Calculated properties

[rev-vdW-DF2] chlorine (Cl) [No. 64], +2.25% uniaxial strain along [100], other dimensions held: theoretical band gap Eg = 2.17 eV
[r2SCAN+SOC] ZrTa2Fe3 [No. 123]: magnetization M = 0.39 μB/atom
[LDA] titania (TiO2) [No. 180], started as P3221: ΔE relative to P63/mmc = -5.14 meV atom⁻¹
[GFN1-xTB (tight binding)] ordered Si0.125Ge0.875 [No. 115]: volume = 24.0 Å³/atom
[r2SCAN] TiRuAl2 [No. 216], +2.25% biaxial strain in the (111) plane: average electron effective mass = 0.38 m_0
[PBEsol] Y2Al3Si2 [No. 12]: volume = 18.7 Å³/atom [experiment: volume = 19.11 Å³/atom (293 K, diffraction)]
[r2SCAN] Rb2K2AgAuSb2 [Pm]: volume = 36.1 Å³/atom
[r2SCAN] CsHgCl3 [No. 221], on the lattice of CsPbCl3: ⟨dNN⟩ = 3.072 Å, average of the 6 shortest interatomic distances from the Hg site = 2.837 Å
[HSE06] silicon disulfide (SiS2) [No. 182]: D_calc = 1.820 g cm⁻³, ⟨dNN⟩ = 2.118 Å, a-axis lattice constant = 5.936 Å, c-axis length = 11.03 Å, average of the 2 shortest interatomic distances from the S site = 2.126 Å [experiment: SiS2 (orthorhombic, Ibam): density = 2.04 g/cm³]
[r2SCAN] NaYbO2 [No. 166]: volume = 13.0 Å³/atom
[PBEsol] Ni3Se [No. 63], on the lattice of Pd3Se: magnetization M = 0.03 μB/atom
[r2SCAN] Sb3AsP12 [No. 160]: density of electronic states g(E) within roughly 0.4 eV on either side of the Fermi level = 0.182 states/eV per atom